DFT results

When manganese germanium nitride (MnGeN<sub>2</sub>) [Pna2<sub>1</sub>] is calculated with r2SCAN, the maximum atomic magnetic moment μ<sub>max</sub> is 3.86 μ_B, the saturation magnetic polarisation J<sub>s</sub> is 0.00 T and the energetic preference for ferromagnetism over the lowest-lying alternative ordering is -224 meV per magnetic atom. As measured, MnGeN2 (Pna21) has an ordered moment of 3.5 μB (for Mn, 298 K).
We ran PBEsol on Lu7Nb8CrC16 [P-1] and found that its maximum atomic magnetic moment μ<sub>max</sub> is 1.69 μ_B, its saturation magnetic polarisation J<sub>s</sub> is 0.00 T, its magnitude of the spin polarization at the Fermi level is 0.00 % and its energetic preference for ferromagnetism over the lowest-lying alternative ordering is -10 meV per magnetic atom.
We ran r2SCAN on Ca6Zn2O [P21/c] (remark: the magnetic order is undecided) and found that its maximum atomic magnetic moment μ<sub>max</sub> is 0.07 μ_B, its saturation magnetic polarisation J<sub>s</sub> is 0.00 T and its magnitude of the spin polarization at the Fermi level is 6 %.
When GdO<sub>2</sub>Rb [R-3m] is calculated with r2SCAN, the maximum atomic magnetic moment μ<sub>max</sub> is 6.87 μ_B, the saturation magnetic polarisation J<sub>s</sub> is 0.00 T and the energetic preference for ferromagnetism over the lowest-lying alternative ordering is -4 meV per magnetic atom.
We ran r²SCAN+rVV10 on As<sub>10</sub>Cs<sub>13</sub>In<sub>6</sub>Nb<sub>2</sub> [P-1] (remark: the magnetic order is undecided) and found that its maximum atomic magnetic moment μ<sub>max</sub> is 0.09 μ_B and its saturation magnetic polarisation J<sub>s</sub> is 0.01 T.
When Fe<sub>10</sub>ScSi<sub>2</sub> [Immm] is calculated with r2SCAN, the maximum atomic magnetic moment μ<sub>max</sub> is 2.81 μ_B, the saturation magnetic polarisation J<sub>s</sub> is 1.69 T, the magnitude of the spin polarization at the Fermi level is 17 % and the energetic preference for ferromagnetism over the lowest-lying alternative ordering is 156 meV per magnetic atom.
When Cs2PdAg2 [R-3m] is calculated with r²SCAN+rVV10 (remark: the magnetic order is undecided), the maximum atomic magnetic moment μ<sub>max</sub> is 0.02 μ_B, the saturation magnetic polarisation J<sub>s</sub> is 0.02 T and the magnitude of the spin polarization at the Fermi level is 26 %.
We ran r2SCAN on Bi<sub>4</sub>Pu<sub>2</sub>Zn [P-4m2] and found that its maximum atomic magnetic moment μ<sub>max</sub> is 5.17 μ_B, its saturation magnetic polarisation J<sub>s</sub> is 0.00 T, its magnitude of the spin polarization at the Fermi level is 0.00 % and its energetic preference for ferromagnetism over the lowest-lying alternative ordering is -42 meV per magnetic atom.
When Fe<sub>14</sub>GeMn [Cmmm] is calculated with r2SCAN, the maximum atomic magnetic moment μ<sub>max</sub> is 3.08 μ_B, the saturation magnetic polarisation J<sub>s</sub> is 2.41 T, the magnitude of the spin polarization at the Fermi level is 48 % and the energetic preference for ferromagnetism over the lowest-lying alternative ordering is 15 meV per magnetic atom.
We ran r2SCAN on Co<sub>3</sub>Sn<sub>2</sub> [R-3m] (remark: the magnetic order is undecided) and found that its maximum atomic magnetic moment μ<sub>max</sub> is 1.61 μ_B, its saturation magnetic polarisation J<sub>s</sub> is 0.68 T, its magnitude of the spin polarization at the Fermi level is 25 % and its energetic preference for ferromagnetism over the lowest-lying alternative ordering is 2 meV per magnetic atom.
We ran r2SCAN on Ca2FeMoO6 [P21/c] and found that its maximum atomic magnetic moment μ<sub>max</sub> is 3.72 μ_B, its saturation magnetic polarisation J<sub>s</sub> is 0.41 T, its magnitude of the spin polarization at the Fermi level is 100 % and its energetic preference for ferromagnetism over the lowest-lying alternative ordering is 37 meV per magnetic atom. Measurements on it find an ordered moment of 4 μB (for Fe, neutron diffraction) and a saturation moment per atom of 0.37 μB (monoclinic double perovskite, ceramic, SQUID magnetometry).
When GaMo<sub>8</sub>O<sub>32</sub>Zr<sub>7</sub> [C2] is calculated with HSE06, the maximum atomic magnetic moment μ<sub>max</sub> is 1.19 μ_B, the saturation magnetic polarisation J<sub>s</sub> is 0.35 T and the energetic preference for ferromagnetism over the lowest-lying alternative ordering is 2 meV per magnetic atom.
When CoIn<sub>7</sub>O<sub>28</sub>V<sub>8</sub> [P1] is calculated with r²SCAN+U (remark: the magnetic order is undecided), the maximum atomic magnetic moment μ<sub>max</sub> is 2.55 μ_B, the saturation magnetic polarisation J<sub>s</sub> is 0.00 T and the energetic preference for ferromagnetism over the lowest-lying alternative ordering is -7 meV per magnetic atom.
We ran PBE0 on CoRh2O4 [Fd-3m] and found that its maximum atomic magnetic moment μ<sub>max</sub> is 2.52 μ_B, its saturation magnetic polarisation J<sub>s</sub> is 0.00 T and its energetic preference for ferromagnetism over the lowest-lying alternative ordering is -4 meV per magnetic atom. When CoRh2O4 (Fd-3m) is measured, the ordered moment is 3.11 μB (for Co, at 4 K, by neutron diffraction, on a powder).
We ran r2SCAN on Co3Ni8 [C2/m] and found that its maximum atomic magnetic moment μ<sub>max</sub> is 2.00 μ_B, its saturation magnetic polarisation J<sub>s</sub> is 1.14 T, its magnitude of the spin polarization at the Fermi level is 69 % and its energetic preference for ferromagnetism over the lowest-lying alternative ordering is 32 meV per magnetic atom.
When CaHf2Ir3 [P4/mmm] is calculated with r2SCAN (remark: the magnetic order is undecided), the maximum atomic magnetic moment μ<sub>max</sub> is 0.08 μ_B, the saturation magnetic polarisation J<sub>s</sub> is 0.01 T, the magnitude of the spin polarization at the Fermi level is 7 % and the energetic preference for ferromagnetism over the lowest-lying alternative ordering is 0.0 meV per magnetic atom.
We ran r2SCAN on MnSi17N24 [Pm] and found that its maximum atomic magnetic moment μ<sub>max</sub> is 2.28 μ_B, its saturation magnetic polarisation J<sub>s</sub> is 0.00 T and its energetic preference for ferromagnetism over the lowest-lying alternative ordering is -2 meV per magnetic atom.
When CaCo2Si3 [I4/mmm] is calculated with r2SCAN (remark: the magnetic order is undecided), the maximum atomic magnetic moment μ<sub>max</sub> is 0.17 μ_B, the saturation magnetic polarisation J<sub>s</sub> is 0.02 T, the magnitude of the spin polarization at the Fermi level is 2 % and the energetic preference for ferromagnetism over the lowest-lying alternative ordering is 1 meV per magnetic atom.
When CaCu<sub>3</sub>Mn<sub>3</sub>O<sub>12</sub>Ru [R-3] is calculated with r2SCAN, the maximum atomic magnetic moment μ<sub>max</sub> is 2.43 μ_B, the saturation magnetic polarisation J<sub>s</sub> is 0.51 T, the magnitude of the spin polarization at the Fermi level is 30 % and the energetic preference for ferromagnetism over the lowest-lying alternative ordering is 8 meV per magnetic atom.
We ran r2SCAN on Co<sub>4</sub>HoTh [Pmmm] (remark: 4f moments left out) and found that its maximum atomic magnetic moment μ<sub>max</sub> is 1.69 μ_B, its saturation magnetic polarisation J<sub>s</sub> is 0.00 T, its magnitude of the spin polarization at the Fermi level is 0.00 % and its energetic preference for ferromagnetism over the lowest-lying alternative ordering is -35 meV per magnetic atom.
When Cr<sub>2</sub>MnO<sub>8</sub> [P-3] is calculated with r²SCAN+rVV10 (remark: the magnetic order is undecided), the maximum atomic magnetic moment μ<sub>max</sub> is 2.39 μ_B, the saturation magnetic polarisation J<sub>s</sub> is 0.25 T and the energetic preference for ferromagnetism over the lowest-lying alternative ordering is 0.0 meV per magnetic atom.
We ran r2SCAN on Gd<sub>2</sub>N<sub>3</sub>Zr [P-3m1] (remark: the magnetic order is undecided) and found that its maximum atomic magnetic moment μ<sub>max</sub> is 6.91 μ_B, its saturation magnetic polarisation J<sub>s</sub> is 0.00 T, its magnitude of the spin polarization at the Fermi level is 0.00 % and its energetic preference for ferromagnetism over the lowest-lying alternative ordering is -1 meV per magnetic atom.
We ran r2SCAN on Cr3Rh7 [C2/m] and found that its maximum atomic magnetic moment μ<sub>max</sub> is 2.77 μ_B, its saturation magnetic polarisation J<sub>s</sub> is 0.00 T, its magnitude of the spin polarization at the Fermi level is 0.00 % and its energetic preference for ferromagnetism over the lowest-lying alternative ordering is -77 meV per magnetic atom.
We ran r2SCAN on Li3Pu2Rh4 [I4/mmm] (remark: the magnetic order is undecided) and found that its maximum atomic magnetic moment μ<sub>max</sub> is 4.27 μ_B, its saturation magnetic polarisation J<sub>s</sub> is 0.00 T, its magnitude of the spin polarization at the Fermi level is 0.00 % and its energetic preference for ferromagnetism over the lowest-lying alternative ordering is -128 meV per magnetic atom.
When ordered Ba<sub>0.125</sub>Sr<sub>1.875</sub>CuO<sub>3</sub> [C2] is calculated with r²SCAN+U, the maximum atomic magnetic moment μ<sub>max</sub> is 0.53 μ_B, the saturation magnetic polarisation J<sub>s</sub> is 0.00 T and the energetic preference for ferromagnetism over the lowest-lying alternative ordering is -185 meV per magnetic atom.
When CFe<sub>2</sub>ScSi [Cmcm] is calculated with r2SCAN, the maximum atomic magnetic moment μ<sub>max</sub> is 1.62 μ_B, the saturation magnetic polarisation J<sub>s</sub> is 0.00 T, the magnitude of the spin polarization at the Fermi level is 0.00 % and the energetic preference for ferromagnetism over the lowest-lying alternative ordering is -81 meV per magnetic atom.
We ran r2SCAN on GdRhTe [P6<sub>3</sub>mc] (remark: the magnetic order is undecided) and found that its maximum atomic magnetic moment μ<sub>max</sub> is 7.04 μ_B, its saturation magnetic polarisation J<sub>s</sub> is 1.22 T, its magnitude of the spin polarization at the Fermi level is 72 % and its energetic preference for ferromagnetism over the lowest-lying alternative ordering is 3 meV per magnetic atom.
When Ag<sub>4</sub>Mn<sub>3</sub>O<sub>8</sub> [R32] is calculated with r²SCAN+U, the maximum atomic magnetic moment μ<sub>max</sub> is 2.67 μ_B, the saturation magnetic polarisation J<sub>s</sub> is 0.59 T and the energetic preference for ferromagnetism over the lowest-lying alternative ordering is 5 meV per magnetic atom.
When Ba15Cu8MnO24 [P1] is calculated with r²SCAN+U, the maximum atomic magnetic moment μ<sub>max</sub> is 4.04 μ_B, the saturation magnetic polarisation J<sub>s</sub> is 0.00 T and the energetic preference for ferromagnetism over the lowest-lying alternative ordering is -80 meV per magnetic atom.
We ran r2SCAN on FePd<sub>6</sub> [C2/m] and found that its maximum atomic magnetic moment μ<sub>max</sub> is 3.59 μ_B, its saturation magnetic polarisation J<sub>s</sub> is 0.62 T and its magnitude of the spin polarization at the Fermi level is 61 %.
When Cu<sub>3</sub>O<sub>6</sub>Pb [C2/m] is calculated with r2SCAN (remark: the magnetic order is undecided), the maximum atomic magnetic moment μ<sub>max</sub> is 0.25 μ_B, the saturation magnetic polarisation J<sub>s</sub> is 0.00 T, the magnitude of the spin polarization at the Fermi level is 0.00 % and the energetic preference for ferromagnetism over the lowest-lying alternative ordering is -12 meV per magnetic atom.
When Ca<sub>2</sub>Fe<sub>7</sub>O<sub>11</sub> [C2/m] is calculated with r²SCAN+U+rVV10, the maximum atomic magnetic moment μ<sub>max</sub> is 3.86 μ_B, the saturation magnetic polarisation J<sub>s</sub> is 0.00 T and the energetic preference for ferromagnetism over the lowest-lying alternative ordering is -96 meV per magnetic atom.